| formula | symmetry | case | theory | remark | result | expt. |
|---|---|---|---|---|---|---|
| BaTlSiH | P3m1 | (11-20) surface, 4.5 Å film | HSE06@PBE | - | VBM depth below vacuum 3.74 eV | - |
| CaCrO4 | I41/amd | neutral Cr-on-Ca antisite, 36-atom cell | PBE | doubtful | largest atomic spin magnetic moment 2.568 μ_B | - |
| BaHCl | P4/nmm, No. 129 | (100) surface, 8.7 Å thick film | HSE06@PBE | - | calculated band-gap energy 4.62 eV | - |
| Sr2TiRuO6 | P4/mmm | - | PBEsol | - | lattice constant a 5.539 Å; lattice constant c 3.842 Å; ρ 5.920 g/cc; mean distance to the closest neighbouring atom 2.094 Å; average nearest-neighbor distance around Sr (CN = 12) 2.752 Å | - |
| Mo₂W | P3̄m1, No. 164 | substitutional Zr impurity at the W site (ZrW), substitution level 1/9 | PBEsol | - | DOS within ~0.4 eV of EF 0.576 states/eV per atom | - |
| ReNCl₄ | I4, No. 79 | - | rev-vdW-DF2 | - | lattice constant a 8.208 Å; lattice constant c 3.991 Å | a = 8.267, c = 4.051 Å (crystal structure determination) |
| ordered Sn₀.₅Ge₀.₅Te | R3m, No. 160 | (112̄0) surface, 4.3 Å thick film | PBE | - | electron affinity (EA) 3.66 eV | - |
| CoIrSi₂ | P2₁, No. 4 | (001) surface, 13.9 Å thick film | MACE-MPA-0 (machine-learned potential) | - | surface formation energy 1.70 J m⁻² | - |
| SnSSe | Imma, No. 74 | (110) surface, 10.6 Å thick film | HSE06@PBE | - | calculated Eg (direct) 1.363 eV | - |
| ordered Sn₀.₅Si₀.₅O₂ | Cmmm, No. 65 | neutral vacant Si site (VSi), 24-atom simulation cell, +1.5% equibiaxial strain parallel to (010), a {110} plane of the underlying tetragonal lattice | PBEsol | - | calculated widest band gap in the vicinity of the Fermi level 1.905 eV; calculated HOMO-LUMO energy gap ΔEHL 0.000 eV | - |
| WSiC₂ | P6₃mc, No. 186 | substitutional Bi impurity at the Si site (BiSi), 12.5% Bi-doped | rSCAN | - | DOS within ~0.4 eV of EF 0.340 states/eV per atom | - |
| ordered Sc₀.₅Al₀.₅N | R3̄m, No. 166 | - | PBE | - | lattice constant a 3.049 Å; lattice constant c 29.81 Å; ρ 4.148 g/cc; mean distance to the closest neighbouring atom 2.138 Å; minimum distance between any two atoms 2.092 Å | - |
| SnAuNi₂ | Fm3̄m, No. 225 | - | PBEsol | - | lattice constant a 6.109 Å | - |
| ferroelectric TaLiO₃ | - | - | PET-OMAD-S (machine-learned potential) | - | volume 10.5 Å3/atom | volume = 10.57 Å³/atom (293 K, diffraction) |
| W₂CO | P3m1, No. 156 | (112̄0) surface, 7.3 Å thick film | PBEsol | - | mean distance to the closest neighbouring atom 2.012 Å; geometric slab thickness excluding atomic radii 6.458 Å; minimum distance between any two atoms 1.924 Å | - |
| FeLiSSe | P3m1, No. 156 | - | PET-OMat-S (machine-learned potential) | - | bulk modulus B0 28 GPa | - |
| HfNi2Si2 | I4/mmm | neutral Hf vacancy, 25-atom cell | PBEsol | - | DOS within ~0.4 eV of EF 0.588 states/eV per atom | - |
| zinc blende CdSe | F4̄3m, No. 216 | - | LDA | - | volume 27.5 Å3/atom | CdSe (P63mc): volume = 28.05 Å³/atom (diffraction) |
| Sn₂ZnCdO₆ | R3, No. 146 | - | PBEsol | - | E_f -1.41 eV/atom | - |
| zinc blende AlP | - | neutral H interstitial defect (Hᵢ), 54-atom cell, P-rich growth conditions | PBEsol | doubtful | E_f 1.69 eV | - |
| BiTeI | P3m1, No. 156 | neutral antisite I on the Te sublattice (ITe), cell size N_atoms = 27 | r²SCAN+D3(BJ) | doubtful | net spin magnetisation per cell 0.250 μ_B; largest atomic spin magnetic moment 0.024 μ_B | - |
| Ga₆AlScO₁₂ | P1, No. 1 | - | r2SCAN | - | conduction-band effective mass 0.32 m0 | - |
| GeSc2S4 | I-4m2 | - | SevenNet-l3i5 (machine-learned potential) | - | volume 20.7 Å3/atom | - |
| MgZn3O4 | Pmm2 | neutral Zn vacancy (site 2 of 2), 32-atom cell | r2SCAN | - | net spin magnetisation per cell 2 μ_B; largest atomic spin magnetic moment 0.283 μ_B | - |